First-principles data

- MoMnN (P2/c): PET-OMat-S (machine-learned potential) mean atomic volume 11.1 Å^3/atom
- Ti3VO8 (Cmmm), +1.2% biaxial strain in the (001) plane: PBEsol length of lattice vector a 6.539 Å, unit-cell parameter b 6.571 Å, unit-cell parameter c 5.784 Å, D$_{calc}$ 4.310 g/cm^3, average nearest-neighbor distance 1.924 Å, shortest V–neighbor distance in the first coordination shell 1.902 Å
- Zr$_{2}$PbSrO$_{6}$ (#123): vdW-DF-cx heat of formation -3.13 eV/atom
- LaFe3Si2 (P6/mmm), +2.4% biaxial strain in the (0001) plane: PBE net spin moment 0.00 μB/atom
- SnIn$_{4}$Cu$_{3}$ (#99): PBE+D3(BJ) heat of formation 0.11 eV/atom
- ZrVCo$_{4}$Si$_{4}$ (#12): LDA net spin moment 0.00 μB/atom
- ScV6GaGe5 (P-6m2): PBE net spin moment 0.00 μB/atom
- GaLaBaO$_{4}$ (#107), +1.5% uniaxial strain along [001]: PBE strain energy 0.102 meV per atom
- Ta2Nb4C3 (C2/m), C2/m order with 39% unlike pairs: WC average DOS within approximately ±0.2 eV of the Fermi level 0.328 states/eV per atom
- ordered CuTe$_{0.5}$Se$_{0.5}$ (#187), -1% biaxial strain in the (0001) plane: MACE-MPA-0 (machine-learned potential) (remark: doubtful: it relaxed to a cell whose proportions differ from the given one's by over 8%) mean atomic volume 19.1 Å^3/atom
- Fe2Ni (Fd-3m): PBEsol average DOS within approximately ±0.2 eV of the Fermi level 0.867 states/eV per atom, spin polarization ratio near the Fermi energy -32.03 %, largest single-site spin moment (m$_{max}$) 1.944 Bohr magnetons
- Ag5CoSn2 (Pmm2), at 2.5 GPa: PBE mean atomic volume 17.8 Å^3/atom
- Zr5SSe9 (P3m1): PBEsol (remark: doubtful: the gap is so narrow that the bands may be crossed or inverted) calculated minimum vertical band gap 0.739 eV
- CoMnLi$_{2}$P$_{2}$ (#115), -0.5% biaxial strain in the (001) plane: PBE average DOS within approximately ±0.2 eV of the Fermi level 0.552 states/eV per atom, strain energy 0.378 meV per atom, mean in-plane normal stress in the tension-positive convention -0.934 GPa
- MnSe (R-3m), -2% biaxial strain in the (11-20) plane: SevenNet-0 (machine-learned potential) mean atomic volume 19.5 Å^3/atom; vs lab value: unstrained MnSe (P63mc): volume = 24.70 Å³/atom (diffraction)
- TaWTi2Si4 (Pmm2): PET-OMat-S (machine-learned potential) frequency of the lowest Γ-point optical mode (negative values denote imaginary frequencies) 88.35 cm^-1
- In$_{3}$AsSb$_{2}$ (#119), +1.5% biaxial strain in the (001) plane: HSE06 (remark: doubtful: the step to a band edge, which was taken from another method's bands, may not hold here) calculated electronic band gap 0.00 eV
- Al$_{2}$GaSb$_{3}$ (#156): PBE (remark: without LO-TO splitting) ω$_{max}$(Γ) 313 cm^-1
- PbTiSr$_{2}$O$_{6}$ (#123): SevenNet-l3i5 (machine-learned potential) Hill-averaged shear modulus G$_{H}$ 73.83 GPa, VRH Young's modulus 187.2 GPa, elastic modulus C$_{11}$ 238.5 GPa, elastic modulus C$_{12}$ 101.0 GPa, elastic modulus C$_{13}$ 72.79 GPa, elastic modulus C$_{33}$ 239.2 GPa
- CoTiGe (#189), +1.6% biaxial strain in the (0001) plane: PBEsol mean atomic volume 13.4 Å^3/atom
- Pd$_{3}$Rb$_{2}$S$_{4}$ (#70): HSE06 calculated electronic band gap 2.50 eV
- SnSi$_{5}$C$_{6}$ (#146), +0.8% biaxial strain in the (0001) plane: PBE+D3(BJ) conduction-band effective mass 0.37 m0
- Hf$_{8}$C$_{5}$ (#166): SevenNet-0 (machine-learned potential) heat of formation -0.84 eV/atom
- CuO (P42/mnm): PET-OMAD-S (machine-learned potential) (remark: without LO-TO splitting) ω$_{max}$(Γ) 534 cm^-1; vs lab value: CuO (monoclinic tenorite, C2/c): highest zone-centre phonon = 633.5 cm⁻¹ (powder, in situ Raman)